Computed values

DFT (r2SCAN) predicts that a Mo6 Nb1 Ta2 W3(001) slab (No. 71) (t_film = 6.7 Å) has a surface energy σ of 3.3 J/m².
hybrid DFT (HSE06) predicts that As1 B2 Nb4 Sn1 (No. 187) has a near-Fermi-level density of states (DOS, window half-width ≈ 0.4 eV) of 0.281 states/eV per atom.
rMS-RPBEl gives an In3 Rh2 Sc3(101̄0) slab (No. 189) (t_film = 12.8 Å) (remark: doubtful: it includes the strain energy of another functional's geometry) a surface energy σ of 1.5 J/m².
hybrid DFT (HSE06) predicts that a Lu substitutional on Ba (site 1 of 2) in Ba1 O3 Ti1 (No. 20) (on 1 of 6 sublattice sites) (remark: doubtful: the k-mesh, or the interpolation on it, may be too coarse) has a calculated largest energy gap near the Fermi level of 3.424 eV, a total spin magnetic moment of the cell of 0.500 μB and a largest local spin magnetic moment μ_spin of 0.141 μB. In experiments on undoped Ba1 O3 Ti1 (P4mm), the band gap is 3.1 eV (powder, diffuse reflectance).
DFT (r2SCAN) gives a B2 Ir2 Y1(010) slab (No. 70) (t_film = 4.6 Å) a mean distance to the closest neighbouring atom of 2.136 Å, a film thickness t from the outermost nuclear positions of 3.357 Å and a minimum distance between any two atoms of 1.953 Å.
DFT (PBEsol) predicts that La4SOSe4 (Amm2) has an electron band mass of 0.53 m0.
DFT (r2SCAN) gives a (010) surface slab of Fe1 Ga1 Sc4 (thickness t ≈ 12 Å (ordered-cell indices), Hf substitution at the outermost Sc sites) a near-Fermi-level density of states (DOS, window half-width ≈ 0.2 eV) of 0.931 states/eV per atom.
DFT (r2SCAN) predicts that an Al1 Fe1 Ni4(100) slab (No. 12) (t_film = 11.4 Å) (remark: doubtful: it includes the strain energy of another functional's geometry) has a surface energy σ of 2.4 J/m².